compound  space group  case  functional  remark  result  experiment
SrNi2Al9  P6/mmm  -  r2SCAN  -  total magnetic moment per atom 0.00 μB per atom  -
Pd2Rb5Cl9  C2/m  -  r2SCAN+rVV10  -  total magnetic moment per atom 0.00 μB per atom  -
NaPF6  Fm-3m  -  r2SCAN  -  enthalpy of formation -2.95 eV per atom  -
GaPtLuLi  F-43m  -  r2SCAN  -  enthalpy of formation -0.85 eV per atom  -
LaB6  Pm-3m  -  r2SCAN  -  ρ_calc 4.72 g/cc; atomization energy per atom 6.50 eV per atom; DOS at the Fermi level 0.11 per eV per atom  density = 4.73 g/cm³, cohesive energy = 6.249 eV per atom (atomisation enthalpy at 298 K, laser-induced fluorescence)
TcNiAc2O6  P4/mmm  double counting: following, kelvin: 600  PBEsol+DMFT at 600 K with no U on the anions, paramagnetic  -  PM-state E_gap (DMFT) 0.0 eV; largest long-lived local moment along one axis in paramagnetic DMFT 1.8 μ_B; maximum root-mean-square z component of the instantaneous local moment in DMFT 2.27 μ_B  -
Cr2CuTeSe2Cl  P4_1  -  r2SCAN  -  largest local moment 3.03 μ_B; E(lowest non-FM order) − E(FM) 12 meV per magnetic atom  -
InSrTl3Te3  Fmm2  -  r2SCAN+rVV10  -  calculated VBM–CBM gap 0.24 eV  -
Cs2NaInCl6  Fm-3m  -  HSE06  -  calculated VBM–CBM gap 4.57 eV  optical gap = 4.9 eV (powder, UV-vis absorption)
AlO2H  Cmc2_1  -  r2SCAN  -  ρ_calc 3.11 g/cc; formation energy with respect to competing phases 6 meV atom⁻¹; atomization energy per atom 5.39 eV per atom  AlO2H (diaspore, Pnma): density = 3.44 g/cm³ (printed as specific gravity)
AuCa2As  Fm-3m  -  r2SCAN  -  ρ_calc 6.20 g/cc; atomization energy per atom 3.71 eV per atom  -
Al2BaSe4  Cccm  -  HSEsol  -  atomic volume 28.1 A^3/atom  -
Na2ZnO2  C2/c  -  r2SCAN+U  -  calculated min. direct gap 2.01 eV  -
LiFeSe2  I-42d  -  r2SCAN  -  ρ_calc 3.98 g/cc; atomization energy per atom 3.62 eV per atom  -
KLaGeS4  P21  -  r2SCAN+rVV10  -  atomic volume 26.2 A^3/atom  -
CoSrF4  C2/c  double counting: following, kelvin: 600  PBEsol+DMFT at 600 K, paramagnetic  -  largest long-lived local moment along one axis in paramagnetic DMFT 2.9 μ_B; maximum root-mean-square z component of the instantaneous local moment in DMFT 2.95 μ_B  -
Ni9Si2O15  P1  -  r2SCAN+U  -  largest local moment 1.69 μ_B; saturation magnetization 0.09 T; E(lowest non-FM order) − E(FM) -26.4 meV per magnetic atom  -
marcasite LiO2  Pnnm  -  r2SCANh  -  calculated min. direct gap 1.93 eV; ρ_calc 2.38 g/cc  -
Ni2Y2I  P6_3/mmc  -  r2SCAN+rVV10  the magnetic order is undecided  total magnetic moment per atom 0.03 μB per atom  -
Cu2Sr  I4_1/amd  -  r2SCAN  -  enthalpy of formation -0.03 eV per atom  -
NaBe2BO3F2  C2  -  the learned potential PET-MAD, at its own relaxed structure and not DFT's  -  volume per atom (ML potential) 10.14 A^3/atom; energy of formation ΔEf from a machine-learned interatomic potential -2.994 eV per atom; ΔE above competing phases (ML potential) 48 meV atom⁻¹  -
RuMg2H6  Fm-3m  -  r2SCAN+rVV10  -  atomic volume 7.9 A^3/atom  -
Pt2IrSc2Ge2  Pbam  nonmagnetic calculation  r2SCAN  -  G-modulus 84 GPa; Young's modulus of elasticity 217 GPa  -
Cs3NiSiO5  P1  -  r2SCAN+U  -  enthalpy of formation -1.97 eV per atom  -
Na2TeI6  R-3  -  DD-RSH-CAM with spin-orbit coupling  -  calculated difference between the lowest direct and fundamental band gaps (E_dir − Eg) in DD-RSH-CAM 0.12 eV  -
V2B3  Cmcm  -  PBE  -  total magnetic moment per atom 0.00 μB per atom  -
PtSnI6  R3  gap: HSE06, wavelength: 589, thickness: 500  r2SCAN+rVV10 with independent particles and HSE06's gap, where absorption reaches 1 per μm  by direct transitions alone, 0.27 eV above the indirect gap  optical absorption edge taken at α = 1 μm⁻¹ 1.30 eV  -
AlSc2FeO6  P-6m2  -  r2SCAN+U, by a search for non-collinear orders  -  net moment μ_net with unconstrained spin directions 0.00 μB per formula unit  -
CrCs2O4  P-3m1  -  r2SCAN  -  ρ_calc 4.08 g/cc; atomization energy per atom 4.45 eV per atom  CrCs2O4 (Pnma): density = 4.23 g/cm³ (298 K)
Lu(OH)3  Cc  -  r2SCAN  -  enthalpy of formation -2.06 eV per atom  -
BiRbP2O7  P1  -  r2SCAN  -  calculated min. direct gap 5.19 eV  -
NiSrF5  P4_2/mmc  -  r2SCAN+U  -  ρ_calc 3.65 g/cc  -